Simulation summary

TiNi2Pd2Cu3 (P4mm)
functional: r²SCAN-L
average DOS within approximately ±0.2 eV of the Fermi level: 0.300 states/eV per atom

ScIn2AlGaN5 (Cm)
functional: LDA
enthalpy of formation: -0.95 eV per atom

UReB3 (P63/mmc), +2.4% uniaxial strain along [11-20], other dimensions held
functional: r2SCAN
average DOS within approximately ±0.2 eV of the Fermi level: 0.713 states/eV per atom
energy relative to the unstrained structure: 11.26 meV/atom
uniaxial stress (tension positive): 12.68 GPa

V₃CP (Cmcm), (001)-plane biaxial strain: +1%, cell clamped out of plane
functional: PBEsol
average DOS within approximately ±0.2 eV of the Fermi level: 0.754 states/eV per atom
energy relative to the unstrained structure: 3.083 meV/atom
mean in-plane stress (negative in compression): 4.820 GPa

chalcopyrite ZnGeAs₂, at 0.5 GPa
functional: PBEsol
bulk modulus B0: 71 GPa

Li₂SiF₆ (P321), constrained to the Li₂GeF₆ lattice
functional: PBEsol
remark: without LO-TO splitting
highest-frequency Γ mode without LO–TO splitting: 768 cm⁻¹

Pb4Ga4GeS12 (P-421c), +1.2% biaxial strain in the (001) plane
functional: HSE06
lowest optical-branch frequency at the BZ center (negative for an imaginary mode): 26.08 cm⁻¹

UFeAs₂ (P4/nmm), uniaxially strained by +1% along [100]
functional: PBEsol
V/N: 16.6 Å³/atom

C₂₀H₁₄N₂ (P1̄)
functional: r²SCAN+D3(BJ)
remark: doubtful: the cell isn't fully relaxed
V/N: 8.8 Å³/atom
lab value: volume = 9.23 Å³/atom (293 K, diffraction)

K₂O (R3̄m)
functional: HSE06
enthalpy of formation: -0.92 eV per atom
lab value: K2O (anti-fluorite, Fm-3m): formation enthalpy = -86.4 kcal/mol, or -1.25 eV/atom (298 K)

Bi2S3 (P31c), +0.8% biaxial strain in the (0001) plane
functional: PBEsol
V/N: 25.1 Å³/atom
lab value: unstrained Bi2S3 (Pnma): volume = 25.36 Å³/atom (diffraction)

MgZnBiSbN4 (Pc), +2% biaxial strain in the (001) plane, other dimensions held
functional: r2SCAN
strong-absorption onset (α = 10 μm⁻¹): 1.895 eV
reflectance (589 nm): 37.77 %
optical constant n at 589 nm: 3.619
extinction coefficient at 589 nm: 1.388
optical constant n at 193 nm: 2.103
extinction coefficient at 193 nm: 1.458

NiPd₃Au₃Al (C222)
functional: PBEsol
enthalpy of formation: -0.31 eV per atom

ordered Ge₁.₅Si₁.₅N₄ (C2), constrained to the Sn₃Si₃N₈ lattice
functional: GLLB-SC
average electron effective mass: 0.25 mₑ

Sc₃O (P6₃/mcm)
functional: HSE06
bulk modulus B0: 88 GPa

Mn₃NiS₆ (R3̄)
functional: PBEsol
enthalpy of formation: -0.62 eV per atom

Pd₂Pt₆In (Imm2), (100)-plane biaxial strain: +2.25%
functional: PBEsol
computed Eg: 0.00 eV

PbBeZn2Te4 (P3m1)
functional: GLLB-SC
average electron effective mass: 0.80 mₑ

GaS (R3̄m), (101̄0)-plane biaxial strain: -2%
functional: r²SCAN+D3(BJ)
reciprocal of the direction-averaged inverse hole effective mass: 0.414 mₑ
energy relative to the unstrained structure: 5.434 meV/atom
mean in-plane stress (negative in compression): -1.873 GPa

Co₃PdNi₄ (C2/m), at 2.5 GPa
functional: PBEsol
unit-cell parameter a: 7.913 Å
lattice constant b: 3.487 Å
cell length c: 7.000 Å
density: 9.915 g cm⁻³
average nearest-neighbor distance: 2.424 Å
distance from cobalt to the closest atom in its first coordination shell: 2.402 Å

Ba₅Hf₄O₁₃ (I4/mmm)
functional: MACE-MPA-0 (machine-learned potential)
lowest optical-branch frequency at the BZ center (negative for an imaginary mode): 42.51 cm⁻¹

C₆H₈Cl₆Cu₂N₄ (P1̄)
functional: r²SCAN+D3(BJ)
remark: not the ground state; doubtful
average electron effective mass: 2.82 mₑ

SO₃ (P2₁/c)
functional: DD-RSH-CAM
strong-absorption onset (α = 10 μm⁻¹): 11.60 eV
reflectance (589 nm): 4.379 %
optical constant n at 589 nm: 1.529
extinction coefficient at 589 nm: 0.000
optical constant n at 193 nm: 1.599
extinction coefficient at 193 nm: 0.000

T′-phase La₂CuO₄, (100)-plane biaxial strain: +0.8%
functional: r2SCAN
average DOS within approximately ±0.2 eV of the Fermi level: 0.108 states/eV per atom
energy relative to the unstrained structure: 1.005 meV/atom
mean in-plane stress (negative in compression): 1.616 GPa

Ca₂MnBiO₆ (C2/m), uniaxially strained by -1.6% along [010]
functional: r2SCAN
V/N: 12.4 Å³/atom

La4NiPt3Sn2 (Cm), +1% biaxial strain in the (010) plane
functional: LDA (VWN)
computed Eg: 0.00 eV

La3Pt2O7 (I4/mmm)
functional: PBEsol
average DOS within approximately ±0.4 eV of the Fermi level: 0.143 states/eV per atom

CrSCl (Pmmn), (001)-plane biaxial strain: +0.5%
functional: rev-vdW-DF2
unit-cell parameter a: 3.444 Å
lattice constant b: 4.752 Å
cell length c: 7.283 Å
density: 3.330 g cm⁻³
average nearest-neighbor distance: 2.366 Å
distance from chlorine to the closest atom in its first coordination shell: 2.362 Å

TiTa₄Re₅ (P4/mmm), constrained to the TiTa₄Mn₅ lattice
functional: PET-OMat-S (machine-learned potential)
bulk modulus B0: 467 GPa

HfTi₅Ga₂O₂ (Amm2)
functional: HSE12s
computed Eg: 0.00 eV

Mn₂Au₅ (C2/m), ferromagnetic
functional: r2SCAN
net magnetic moment μ: 1.26 μ_B/atom

Hf₂ZrNi₄Si₄ (Immm)
functional: r2SCAN
longest Ni–X distance (X = first-shell neighbor): 2.780 Å